Simulation summary

With EV93, we obtain for the neutral zinc vacancy (site 1 of 5) in CdZn5S5Te in P3m1 (36-atom supercell) a calculated widest gap near the Fermi level of 1.687 eV and a calculated gap between filled and empty levels of 0.000 eV.

Calculations on Lu2Si2O7 in C2/m with r2SCAN0 yield a calculated widest gap near the Fermi level of 7.631 eV and a calculated gap between filled and empty levels of 7.631 eV. Measurements on it find an optical gap of 7.15 eV (10 K, exciton peak in synchrotron VUV luminescence excitation).